DFT results

* monoclinic HfO2 (space group P21/c): SevenNet-0 (machine-learned potential) volume 11.6 Å³ per atom; vs experimental value: volume 11.53 Å³/atom (diffraction)